Task: estimate the PBEsol on HSE06 bands + spin-orbit coupling result for HfAuAl (F-43m) (+1% biaxial strain in the (001) plane).
Answer: direction-averaged μe at 300 K 347.3 cm² V⁻¹ s⁻¹, average electron mobility in the strained plane at 300 K 367.7 cm² V⁻¹ s⁻¹ and out-of-plane electron mobility at 300 K under in-plane strain 306.4 cm² V⁻¹ s⁻¹

Task: estimate the PBEsol on HSE06 bands + spin-orbit coupling result for ScAgTe2 (R3m).
Answer: direction-averaged μe at 300 K 51.23 cm² V⁻¹ s⁻¹, basal-plane electron mobility at 300 K 53.85 cm² V⁻¹ s⁻¹, electron mobility (∥ c, 300 K) 45.99 cm² V⁻¹ s⁻¹, hole mobility at 300 K averaged over x, y and z 276.1 cm² V⁻¹ s⁻¹, hole mobility within the (001) plane at 300 K 322.5 cm² V⁻¹ s⁻¹ and c-axis μp at 300 K 183.3 cm² V⁻¹ s⁻¹

Q: What does PBEsol on HSE06 bands + spin-orbit coupling give for w-boron nitride?
A: The direction-averaged μe at 300 K is 2479 cm² V⁻¹ s⁻¹, the basal-plane electron mobility at 300 K is 2365 cm² V⁻¹ s⁻¹, the electron mobility (∥ c, 300 K) is 2707 cm² V⁻¹ s⁻¹, the electron mobility along the stress direction at 300 K is 2365 cm² V⁻¹ s⁻¹, the mean transverse electron mobility (⊥ to the loading axis, 300 K) is 2536 cm² V⁻¹ s⁻¹ and the hole mobility at 300 K averaged over x, y and z is 493.0 cm² V⁻¹ s⁻¹.
Experimentally, BN (F-43m) has an electron mobility of 825 cm²/(V s) (295 K, Hall mobility, Hall effect). Experimentally, BN (cubic, F-43m) has a hole mobility of 500 cm²/(V s) (300 K, p-type, acceptor concentration 5e18 cm-3). Experimentally, BN (zincblende, F-43m) has an electron mobility of 200 cm²/(V s) (n-type, highest achieved, donor density 6e16 cm-3).

Task: estimate the PBEsol on HSE06 bands + spin-orbit coupling result for Mg3ZnO4 (Pmm2).
Answer: direction-averaged μe at 300 K 228.7 cm² V⁻¹ s⁻¹

Q: What does PBEsol on HSE06 bands + spin-orbit coupling give for Al2PSb (R3m) (+1.2% biaxial strain in the (0001) plane)?
A: The direction-averaged μe at 300 K is 1556 cm² V⁻¹ s⁻¹ and the average electron mobility in the strained plane at 300 K is 1728 cm² V⁻¹ s⁻¹.

Task: estimate the PBEsol on HSE06 bands + spin-orbit coupling result for 2H-gallium(II) sulfide (-0.75% uniaxial strain along [0001]).
Answer: direction-averaged μe at 300 K 47.39 cm² V⁻¹ s⁻¹, electron mobility along the stress direction at 300 K 32.31 cm² V⁻¹ s⁻¹, mean transverse electron mobility (⊥ to the loading axis, 300 K) 54.93 cm² V⁻¹ s⁻¹, hole mobility at 300 K averaged over x, y and z 73.93 cm² V⁻¹ s⁻¹, longitudinal hole mobility μh (along the stress, T = 300 K) 173.1 cm² V⁻¹ s⁻¹ and mean transverse hole mobility μh (⊥ loading axis, T = 300 K) 24.34 cm² V⁻¹ s⁻¹
Measurements on unstrained GaS (P63/mmc) find an electron mobility of 12 cm²/(V s) (Hall mobility) and a hole mobility of 80 cm²/(V s) (295 K).

Q: What does PBEsol on HSE06 bands + spin-orbit coupling give for CdZnS2 (P-4m2) (at 1.5 GPa)?
A: The direction-averaged μe at 300 K is 427.0 cm² V⁻¹ s⁻¹, the basal-plane electron mobility at 300 K is 426.3 cm² V⁻¹ s⁻¹, the electron mobility (∥ c, 300 K) is 428.5 cm² V⁻¹ s⁻¹, the hole mobility at 300 K averaged over x, y and z is 47.70 cm² V⁻¹ s⁻¹, the hole mobility within the (001) plane at 300 K is 49.06 cm² V⁻¹ s⁻¹ and the c-axis μp at 300 K is 44.98 cm² V⁻¹ s⁻¹.

Q: What does PBEsol on HSE06 bands + spin-orbit coupling give for ZrPbO4 (Cmmm)?
A: The direction-averaged μe at 300 K is 250.3 cm² V⁻¹ s⁻¹.

Task: estimate the PBEsol on HSE06 bands + spin-orbit coupling result for SrMgSe2 (R-3m) (+1% biaxial strain in the (0001) plane).
Answer: direction-averaged μe at 300 K 194.0 cm² V⁻¹ s⁻¹, average electron mobility in the strained plane at 300 K 194.2 cm² V⁻¹ s⁻¹, out-of-plane electron mobility at 300 K under in-plane strain 193.6 cm² V⁻¹ s⁻¹, hole mobility at 300 K averaged over x, y and z 42.32 cm² V⁻¹ s⁻¹, 300 K average hole mobility in the plane of the applied strain 28.78 cm² V⁻¹ s⁻¹ and out-of-plane hole mobility at 300 K (normal to the strain plane) 69.41 cm² V⁻¹ s⁻¹

Q: What does PBEsol on HSE06 bands + spin-orbit coupling give for CaAl2As2 (R-3m)?
A: The direction-averaged μe at 300 K is 139.2 cm² V⁻¹ s⁻¹, the basal-plane electron mobility at 300 K is 184.2 cm² V⁻¹ s⁻¹, the electron mobility (∥ c, 300 K) is 49.34 cm² V⁻¹ s⁻¹, the hole mobility at 300 K averaged over x, y and z is 449.0 cm² V⁻¹ s⁻¹, the hole mobility within the (001) plane at 300 K is 246.6 cm² V⁻¹ s⁻¹ and the c-axis μp at 300 K is 853.7 cm² V⁻¹ s⁻¹.

Q: What does PBEsol on HSE06 bands + spin-orbit coupling give for MgZn3S4 (P-43m)?
A: The direction-averaged μe at 300 K is 362.6 cm² V⁻¹ s⁻¹ and the hole mobility at 300 K averaged over x, y and z is 28.88 cm² V⁻¹ s⁻¹.

Q: What does PBEsol on HSE06 bands + spin-orbit coupling give for chalcopyrite magnesium silicon phosphide (-0.75% uniaxial strain along [001])?
A: The direction-averaged μe at 300 K is 492.1 cm² V⁻¹ s⁻¹, the electron mobility along the stress direction at 300 K is 431.3 cm² V⁻¹ s⁻¹, the mean transverse electron mobility (⊥ to the loading axis, 300 K) is 522.5 cm² V⁻¹ s⁻¹, the hole mobility at 300 K averaged over x, y and z is 282.3 cm² V⁻¹ s⁻¹, the longitudinal hole mobility μh (along the stress, T = 300 K) is 378.7 cm² V⁻¹ s⁻¹ and the mean transverse hole mobility μh (⊥ loading axis, T = 300 K) is 234.1 cm² V⁻¹ s⁻¹.

Task: estimate the PBEsol on HSE06 bands + spin-orbit coupling result for MgZnSe2 (P-4m2).
Answer: direction-averaged μe at 300 K 441.5 cm² V⁻¹ s⁻¹, basal-plane electron mobility at 300 K 442.7 cm² V⁻¹ s⁻¹, electron mobility (∥ c, 300 K) 439.0 cm² V⁻¹ s⁻¹, hole mobility at 300 K averaged over x, y and z 30.36 cm² V⁻¹ s⁻¹, hole mobility within the (001) plane at 300 K 30.71 cm² V⁻¹ s⁻¹ and c-axis μp at 300 K 29.64 cm² V⁻¹ s⁻¹

Task: estimate the PBEsol on HSE06 bands + spin-orbit coupling result for ScInCO (R-3m).
Answer: direction-averaged μe at 300 K 233.1 cm² V⁻¹ s⁻¹, basal-plane electron mobility at 300 K 161.8 cm² V⁻¹ s⁻¹, electron mobility (∥ c, 300 K) 375.7 cm² V⁻¹ s⁻¹, hole mobility at 300 K averaged over x, y and z 150.2 cm² V⁻¹ s⁻¹ and hole mobility within the (001) plane at 300 K 224.8 cm² V⁻¹ s⁻¹

Q: What does PBEsol on HSE06 bands + spin-orbit coupling give for SiGe (R-3m) (+1.5% biaxial strain in the (0001) plane) (remark: doubtful)?
A: The direction-averaged μe at 300 K is 936.1 cm² V⁻¹ s⁻¹, the average electron mobility in the strained plane at 300 K is 1099 cm² V⁻¹ s⁻¹, the out-of-plane electron mobility at 300 K under in-plane strain is 610.4 cm² V⁻¹ s⁻¹, the hole mobility at 300 K averaged over x, y and z is 1626 cm² V⁻¹ s⁻¹, the 300 K average hole mobility in the plane of the applied strain is 1145 cm² V⁻¹ s⁻¹ and the out-of-plane hole mobility at 300 K (normal to the strain plane) is 2589 cm² V⁻¹ s⁻¹.

Task: estimate the PBEsol on HSE06 bands + spin-orbit coupling result for In2AlSb3 (P3m1).
Answer: direction-averaged μe at 300 K 15970 cm² V⁻¹ s⁻¹, basal-plane electron mobility at 300 K 16050 cm² V⁻¹ s⁻¹, electron mobility (∥ c, 300 K) 15800 cm² V⁻¹ s⁻¹, hole mobility at 300 K averaged over x, y and z 902.0 cm² V⁻¹ s⁻¹, hole mobility within the (001) plane at 300 K 1189 cm² V⁻¹ s⁻¹ and c-axis μp at 300 K 327.6 cm² V⁻¹ s⁻¹

Task: estimate the PBEsol on HSE06 bands + spin-orbit coupling result for cubic aluminum antimonide (-2% biaxial strain in the (111) plane).
Answer: direction-averaged μe at 300 K 257.2 cm² V⁻¹ s⁻¹, average electron mobility in the strained plane at 300 K 189.8 cm² V⁻¹ s⁻¹, out-of-plane electron mobility at 300 K under in-plane strain 392.0 cm² V⁻¹ s⁻¹, hole mobility at 300 K averaged over x, y and z 1178 cm² V⁻¹ s⁻¹, 300 K average hole mobility in the plane of the applied strain 1584 cm² V⁻¹ s⁻¹ and out-of-plane hole mobility at 300 K (normal to the strain plane) 364.9 cm² V⁻¹ s⁻¹
In the lab, unstrained AlSb (cubic, F-43m) shows an electron mobility of 200 cm²/(V s) (300 K). In the lab, unstrained AlSb (zincblende, F-43m) shows a hole mobility of 400 cm²/(V s) (300 K).

Q: What does PBEsol on HSE06 bands + spin-orbit coupling give for KSr2SbO (P4/mmm)?
A: The direction-averaged μe at 300 K is 130.8 cm² V⁻¹ s⁻¹, the basal-plane electron mobility at 300 K is 64.17 cm² V⁻¹ s⁻¹, the electron mobility (∥ c, 300 K) is 264.0 cm² V⁻¹ s⁻¹, the hole mobility at 300 K averaged over x, y and z is 83.57 cm² V⁻¹ s⁻¹, the hole mobility within the (001) plane at 300 K is 96.83 cm² V⁻¹ s⁻¹ and the c-axis μp at 300 K is 57.05 cm² V⁻¹ s⁻¹.

Q: What does PBEsol on HSE06 bands + spin-orbit coupling give for TiAuIn (F-43m) (+1% biaxial strain in the (001) plane)?
A: The direction-averaged μe at 300 K is 258.2 cm² V⁻¹ s⁻¹, the average electron mobility in the strained plane at 300 K is 285.5 cm² V⁻¹ s⁻¹, the out-of-plane electron mobility at 300 K under in-plane strain is 203.6 cm² V⁻¹ s⁻¹, the hole mobility at 300 K averaged over x, y and z is 51.09 cm² V⁻¹ s⁻¹, the 300 K average hole mobility in the plane of the applied strain is 49.20 cm² V⁻¹ s⁻¹ and the out-of-plane hole mobility at 300 K (normal to the strain plane) is 54.87 cm² V⁻¹ s⁻¹.

Task: estimate the PBEsol on HSE06 bands + spin-orbit coupling result for AlBN2 (P-4m2) (at 10 GPa).
Answer: direction-averaged μe at 300 K 705.3 cm² V⁻¹ s⁻¹, basal-plane electron mobility at 300 K 818.4 cm² V⁻¹ s⁻¹, electron mobility (∥ c, 300 K) 479.1 cm² V⁻¹ s⁻¹, hole mobility at 300 K averaged over x, y and z 96.21 cm² V⁻¹ s⁻¹, hole mobility within the (001) plane at 300 K 108.7 cm² V⁻¹ s⁻¹ and c-axis μp at 300 K 71.24 cm² V⁻¹ s⁻¹

Task: estimate the PBEsol on HSE06 bands + spin-orbit coupling result for Sr2Sn (Fm-3m) (at 8 GPa).
Answer: direction-averaged μe at 300 K 81.32 cm² V⁻¹ s⁻¹ and hole mobility at 300 K averaged over x, y and z 50.35 cm² V⁻¹ s⁻¹

Q: What does PBEsol on HSE06 bands + spin-orbit coupling give for CaInP (P3m1)?
A: The direction-averaged μe at 300 K is 160.8 cm² V⁻¹ s⁻¹, the basal-plane electron mobility at 300 K is 157.9 cm² V⁻¹ s⁻¹, the electron mobility (∥ c, 300 K) is 166.5 cm² V⁻¹ s⁻¹, the hole mobility at 300 K averaged over x, y and z is 159.0 cm² V⁻¹ s⁻¹, the hole mobility within the (001) plane at 300 K is 66.32 cm² V⁻¹ s⁻¹ and the c-axis μp at 300 K is 344.4 cm² V⁻¹ s⁻¹.

Task: estimate the PBEsol on HSE06 bands + spin-orbit coupling result for Al3BP4 (P-4m2).
Answer: direction-averaged μe at 300 K 337.5 cm² V⁻¹ s⁻¹, basal-plane electron mobility at 300 K 474.2 cm² V⁻¹ s⁻¹, electron mobility (∥ c, 300 K) 64.18 cm² V⁻¹ s⁻¹, hole mobility at 300 K averaged over x, y and z 222.8 cm² V⁻¹ s⁻¹, hole mobility within the (001) plane at 300 K 234.3 cm² V⁻¹ s⁻¹ and c-axis μp at 300 K 199.7 cm² V⁻¹ s⁻¹

Task: estimate the PBEsol on HSE06 bands + spin-orbit coupling result for In2AlP2As (P3m1) (+1% biaxial strain in the (0001) plane).
Answer: direction-averaged μe at 300 K 3175 cm² V⁻¹ s⁻¹, average electron mobility in the strained plane at 300 K 3304 cm² V⁻¹ s⁻¹, out-of-plane electron mobility at 300 K under in-plane strain 2916 cm² V⁻¹ s⁻¹, hole mobility at 300 K averaged over x, y and z 147.2 cm² V⁻¹ s⁻¹, 300 K average hole mobility in the plane of the applied strain 108.2 cm² V⁻¹ s⁻¹ and out-of-plane hole mobility at 300 K (normal to the strain plane) 225.1 cm² V⁻¹ s⁻¹

Task: estimate the PBEsol on HSE06 bands + spin-orbit coupling result for rhombohedral Al4C3 (R-3m).
Answer: direction-averaged μe at 300 K 266.2 cm² V⁻¹ s⁻¹, basal-plane electron mobility at 300 K 333.6 cm² V⁻¹ s⁻¹, electron mobility (∥ c, 300 K) 131.4 cm² V⁻¹ s⁻¹, electron mobility along the stress direction at 300 K 333.6 cm² V⁻¹ s⁻¹, mean transverse electron mobility (⊥ to the loading axis, 300 K) 232.5 cm² V⁻¹ s⁻¹ and hole mobility at 300 K averaged over x, y and z 23.79 cm² V⁻¹ s⁻¹

Task: estimate the PBEsol on HSE06 bands + spin-orbit coupling result for Si2GeSn (Fmm2) (at 1 GPa) (remark: doubtful).
Answer: direction-averaged μe at 300 K 4012 cm² V⁻¹ s⁻¹

Task: estimate the PBEsol on HSE06 bands + spin-orbit coupling result for TiPtSi (F-43m) (at 12 GPa).
Answer: direction-averaged μe at 300 K 337.9 cm² V⁻¹ s⁻¹ and hole mobility at 300 K averaged over x, y and z 70.31 cm² V⁻¹ s⁻¹

Q: What does PBEsol on HSE06 bands + spin-orbit coupling give for 2H-WS2 (P63/mmc)?
A: The direction-averaged μe at 300 K is 211.3 cm² V⁻¹ s⁻¹, the basal-plane electron mobility at 300 K is 212.5 cm² V⁻¹ s⁻¹, the electron mobility (∥ c, 300 K) is 208.7 cm² V⁻¹ s⁻¹, the hole mobility at 300 K averaged over x, y and z is 867.6 cm² V⁻¹ s⁻¹, the hole mobility within the (001) plane at 300 K is 999.1 cm² V⁻¹ s⁻¹ and the c-axis μp at 300 K is 604.5 cm² V⁻¹ s⁻¹.

Task: estimate the PBEsol on HSE06 bands + spin-orbit coupling result for Al2NP (Pmn21) (-1.5% biaxial strain in the (001) plane).
Answer: direction-averaged μe at 300 K 494.2 cm² V⁻¹ s⁻¹, average electron mobility in the strained plane at 300 K 505.8 cm² V⁻¹ s⁻¹, out-of-plane electron mobility at 300 K under in-plane strain 470.9 cm² V⁻¹ s⁻¹, hole mobility at 300 K averaged over x, y and z 111.7 cm² V⁻¹ s⁻¹, 300 K average hole mobility in the plane of the applied strain 129.5 cm² V⁻¹ s⁻¹ and out-of-plane hole mobility at 300 K (normal to the strain plane) 76.22 cm² V⁻¹ s⁻¹

Q: What does PBEsol on HSE06 bands + spin-orbit coupling give for YRhTe (F-43m)?
A: The direction-averaged μe at 300 K is 723.5 cm² V⁻¹ s⁻¹, the average electron mobility in the strained plane at 300 K is 723.5 cm² V⁻¹ s⁻¹, the out-of-plane electron mobility at 300 K under in-plane strain is 723.5 cm² V⁻¹ s⁻¹, the hole mobility at 300 K averaged over x, y and z is 854.7 cm² V⁻¹ s⁻¹, the 300 K average hole mobility in the plane of the applied strain is 854.7 cm² V⁻¹ s⁻¹ and the out-of-plane hole mobility at 300 K (normal to the strain plane) is 854.7 cm² V⁻¹ s⁻¹.

Q: What does PBEsol on HSE06 bands + spin-orbit coupling give for delafossite AgAlO2 (R-3m)?
A: The direction-averaged μe at 300 K is 102.6 cm² V⁻¹ s⁻¹, the basal-plane electron mobility at 300 K is 60.97 cm² V⁻¹ s⁻¹ and the electron mobility (∥ c, 300 K) is 185.9 cm² V⁻¹ s⁻¹.

Q: What does PBEsol on HSE06 bands + spin-orbit coupling give for 3R-molybdenum diselenide (+0.75% uniaxial strain along [11-20])?
A: The direction-averaged μe at 300 K is 122.1 cm² V⁻¹ s⁻¹, the electron mobility along the stress direction at 300 K is 116.4 cm² V⁻¹ s⁻¹, the mean transverse electron mobility (⊥ to the loading axis, 300 K) is 125.0 cm² V⁻¹ s⁻¹, the hole mobility at 300 K averaged over x, y and z is 193.6 cm² V⁻¹ s⁻¹ and the longitudinal hole mobility μh (along the stress, T = 300 K) is 243.6 cm² V⁻¹ s⁻¹.
As measured, MoSe2 (P63/mmc) has an electron mobility of 15 cm²/(V s) (298 K, n-type).